DFT results

Task: estimate the r²SCAN result for the lithium magnesium titanium nitride Li₂MgTi₂N₄ (R3m).
Answer: computed VBM–CBM gap 1.61 eV

Task: estimate the HSE result for epsilon-Zn(OH)₂.
Answer: computed VBM–CBM gap 4.93 eV

Task: estimate the r²SCAN+rVV10 result for the sodium samarium erbium chloride Na₃Sm₂Er₃Cl₁₈ (P6̄) (remark: 4f levels left out).
Answer: computed VBM–CBM gap 4.59 eV

Task: estimate the r²SCAN+rVV10 result for beta-V₂O₅.
Answer: computed VBM–CBM gap 1.80 eV
In the lab, V2O5 (orthorhombic alpha-V2O5, Pmmn) shows an optical gap of 2.47 eV (powder, UV-Vis absorption).

Task: estimate the HSE result for Th₃N₂S₂F₂ (I4̄m2).
Answer: computed VBM–CBM gap 2.24 eV

Task: estimate the r²SCAN result for the samarium nickel antimonide SmNi₂Sb₂ (P4/nmm) (remark: 4f levels left out).
Answer: computed VBM–CBM gap 0.00 eV

Task: estimate the DD-r²SCANH with spin-orbit coupling result for rhombohedral NaAsF₆ (R3̄).
Answer: computed VBM–CBM gap 13.05 eV

Task: estimate the r²SCAN result for SrMgHfO4 (Pmc21).
Answer: computed VBM–CBM gap 3.74 eV

Task: estimate the GGA-PBE result for the thorium sulfide Th₈S₇ (Fm3̄m).
Answer: computed VBM–CBM gap 0.00 eV

Task: estimate the r²SCAN result for the cesium aluminum molybdenum oxide CsAlMo₂O₈ (P3̄m1).
Answer: computed VBM–CBM gap 4.36 eV

Q: What does r²SCAN give for Al₃BO₆ (P2₁)?
A: The computed VBM–CBM gap is 6.61 eV.

Q: What does DD-r²SCANH with spin-orbit coupling give for the lithium gallium chloride LiGaCl₄ (P2₁/c)?
A: The computed VBM–CBM gap is 8.15 eV.

Q: What does r²SCAN give for IrGa3 (P63/mmc)?
A: The computed VBM–CBM gap is 0.00 eV.

Task: estimate the HSE result for TlSbTe₂ (R3̄m).
Answer: computed VBM–CBM gap 0.32 eV

Task: estimate the r²SCAN result for NdNi₂GeSi (I4mm) (remark: 4f levels left out).
Answer: computed VBM–CBM gap 0.00 eV

Task: estimate the r²SCAN result for the magnesium platinum silicide MgPt₂Si (P6₃/mmc).
Answer: computed VBM–CBM gap 0.00 eV